Computed values

RbTaCl<sub>6</sub> (space group C2/m) | HSE06 | mean atomic volume 31.5 Å³/atom
NbV<sub>2</sub>W<sub>9</sub> (space group Immm) | r²SCAN | mean atomic volume 15.6 Å³/atom
Nb<sub>5</sub>Ge<sub>3</sub> (space group I4/mcm), at 10 GPa | r²SCAN | mean atomic volume 16.0 Å³/atom
B2 TiRu (space group Pm-3m) | rSCAN | mean atomic volume 14.4 Å³/atom [measured: volume = 14.47 Å³/atom (diffraction)]
cubic nickel(II) oxide, +1.6% biaxial strain in the (001) plane | SevenNet-0 (machine-learned potential) (remark: not the ground state) | mean atomic volume 9.6 Å³/atom [measured: unstrained NiO (Fm-3m): volume = 9.12 Å³/atom (diffraction)]
Sr<sub>4</sub>CuAg<sub>3</sub>Zn<sub>2</sub> (space group Cm), -1% biaxial strain in the (001) plane | PBEsol | mean atomic volume 25.1 Å³/atom
La4PdPt3Si4 (space group Cc) | PBEsol | mean atomic volume 21.6 Å³/atom
TiTaIrNi<sub>5</sub> (space group Pmm2), -1% biaxial strain in the (010) plane | HSE06 | mean atomic volume 12.1 Å³/atom
V<sub>3</sub>Se<sub>4</sub>Te<sub>2</sub> (space group P3m1), spins ferromagnetic | rev-vdW-DF2 | mean atomic volume 22.2 Å³/atom
LaZrAgN (space group Cmcm) | PBEsol | mean atomic volume 18.9 Å³/atom
TaRh<sub>2</sub>Al<sub>5</sub> (space group Cm) | PET-OMAD-S (machine-learned potential) | mean atomic volume 14.8 Å³/atom
Ni<sub>5</sub>AgIn<sub>9</sub> (space group P31m) | HSE06 | mean atomic volume 18.3 Å³/atom
LaCN2Cl (space group P21/m), -2.4% biaxial strain in the (001) plane | PBEsol | mean atomic volume 15.1 Å³/atom [measured: unstrained LaCN2Cl (P21/m): volume = 15.92 Å³/atom (diffraction)]
Zr<sub>4</sub>PtIn<sub>2</sub>Ga (space group P4mm) | r²SCAN | mean atomic volume 20.2 Å³/atom
Ni2In-type strontium fluoride (space group P6<sub>3</sub>/mmc) | PBEsol | mean atomic volume 13.9 Å³/atom [measured: SrF2 (Fm-3m): volume = 16.26 Å³/atom (diffraction)]
Y<sub>2</sub>InGa<sub>2</sub>P<sub>5</sub> (space group I4mm) | OFR2 | mean atomic volume 20.0 Å³/atom
Mg<sub>2</sub>CuScS<sub>4</sub> (space group Pmm2) | PET-OMAD-S (machine-learned potential) | mean atomic volume 21.5 Å³/atom
Pd<sub>8</sub>InSn<sub>2</sub> (space group C2/m) | r²SCAN | mean atomic volume 16.4 Å³/atom
Ti<sub>2</sub>Ta<sub>5</sub> (space group R-3m), +2% uniaxial strain along [11-20] | EAM (force field) | mean atomic volume 18.0 Å³/atom
Fe<sub>4</sub>Co<sub>8</sub>In<sub>3</sub>Ga (space group Pm-3m) | r²SCAN | mean atomic volume 12.7 Å³/atom
Y<sub>3</sub>Pt<sub>2</sub>Ni<sub>3</sub> (space group P-62m) | PBEsol | mean atomic volume 17.9 Å³/atom
BaYFeNiO<sub>5</sub> (space group P4mm) | PBEsol (remark: doubtful) | mean atomic volume 12.0 Å³/atom
rock salt indium phosphide (space group Fm-3m), at 1 GPa | vdW-DF3-opt2 | mean atomic volume 20.8 Å³/atom [measured: InP (F-43m) at ambient pressure: volume = 25.27 Å³/atom (diffraction)]
MgCdS2 (space group P3m1) | r²SCAN | mean atomic volume 24.0 Å³/atom